First-principles data

Sr2HfSiO6 (Fm-3m), (110) face, t_film = 8.2 Å by HSE06@PBE -> VBM depth below vacuum 6.35 eV
Ge2SSe (P21/m), two-dimensional crystal, 2-layer slab by rev-vdW-DF2 -> calculated minimum direct band gap 1.185 eV; vs experiment: bulk Ge2SSe (alloy, Pnma): smallest direct gap 1.38 eV (polarised absorption and photoreflectance)
C49 TiSi2, (001) face, t_film = 5.4 Å by LDA -> work function φ 4.63 eV; vs experiment: TiSi2 (Fddd): work function 4 eV (approximate mid-value of reported values)
OsFeNi6 (C2/m), neutral Fe-on-Os antisite, 32-atom cell by PBE -> DOS within ~0.4 eV of E_F 1.215 states/eV per atom, spin polarisation near the Fermi level -23.23 %, total magnetization of the cell 23.81 μB, largest atomic spin magnetic moment 2.962 μB
SnGeSTe (R3m), (11-20) face, t_film = 6.2 Å by PBEsol -> calculated minimum direct band gap 0.518 eV
SiGe15 (P3m1), neutral Ge vacancy defect (VGe) (site 9 of 15), simulation box of 48 atoms by AM05 (remark: doubtful) -> total magnetization of the cell 0.250 μB, largest atomic spin magnetic moment 0.036 μB
InGaS2 (R3m), two-dimensional crystal, 3-layer slab by r²SCAN+rVV10 (remark: doubtful) -> VBM depth below vacuum 5.64 eV
Ge, (110) face, hydrogen-terminated film, 8.0 Å thick by rSCAN -> electron affinity (EA) 3.44 eV
ScAgGe (P31m), neutral Ag interstitial (Ag_i), simulation box of 27 atoms by rev-vdW-DF2 -> DOS within ~0.4 eV of E_F 0.373 states/eV per atom
InGaSb2 (P3m1), (11-20) surface, 9.1 Å film by PBEsol+D3 -> VBM depth below vacuum 4.82 eV
NaZnH3 (Pm-3m) by SCAN -> average volume per atom 9.5 A^3/atom
HfIrSi2 (Pmn21), (010) surface, 11.5 Å film by PBE -> average nearest-neighbour interatomic distance 2.514 Å, film thickness (nucleus to nucleus) 10.02 Å, shortest interatomic contact 2.363 Å
In4AlP3As2 (Cm), neutral P vacancy defect (VP) (next to 4 In), simulation box of 30 atoms by PBEsol -> mean outward relaxation of the nearest neighbours around the defect -0.326 Å, maximum host-atom displacement 0.613 Å
MgPt2Al, thin (001)-oriented layer, ca. 10 Å thick, in the ordered crystal's own setting, outermost Mg sites occupied by Zn by PBEsol (remark: doubtful) -> DOS within ~0.2 eV of E_F 0.426 states/eV per atom
BiSb3SeTe5 (Cm), two-dimensional crystal, 2-layer slab by HSE06@PBE -> electron affinity (EA) 4.22 eV
RuPd2NiGe2 (P-4m2), (001) surface, 19.2 Å film by LDA -> work function φ 5.04 eV